Computed values

[DFT-PBE] B8Co6Ti7 (space group P6/m, No. 175): enthalpy of formation = -0.76 eV per atom
[DFT (LDA)] W2S3Te (space group P3m1): enthalpy of formation = -0.73 eV per atom
[rigid-ion Morse (force field)] MgSiO3 (space group Pbcn): V/N = 11.0 Å^3/atom; vs observed: volume 10.75 Å³/atom (diffraction)
[r2SCAN+D3(BJ)] Al2B3N6Y (space group P-6m2, No. 187) (remark: doubtful): enthalpy of formation = 0.25 eV per atom
[DFT-PBEsol] WSiC2 (space group R3m): density = 8.489 g/cm3, mean distance to the closest neighbouring atom = 1.927 angstrom, lattice parameter along the a axis = 3.089 angstrom, lattice constant c = 16.75 angstrom, average nearest-neighbor distance at the 4-coordinate W site = 2.049 angstrom
[DFT-r2SCAN] TiMoN (space group Imma) (remark: doubtful: the average over energy may be far from the value at the Fermi level itself, and can even change the other way): DOS within ~0.4 eV of EF = 0.558 states/eV per atom
[DFT-r2SCAN] Al3Au (space group Fm-3m, No. 225), constrained to the AuGa3 lattice (remark: doubtful): DOS within ~0.2 eV of EF = 0.334 states/eV per atom
[DFT-PBE] Ta4NbWCN5 (space group Pm), +1.5% uniaxial strain along [010]: DOS within ~0.4 eV of EF = 0.152 states/eV per atom, strain energy per atom = 4.630 meV per atom, tension-positive uniaxial stress = 8.610 GPa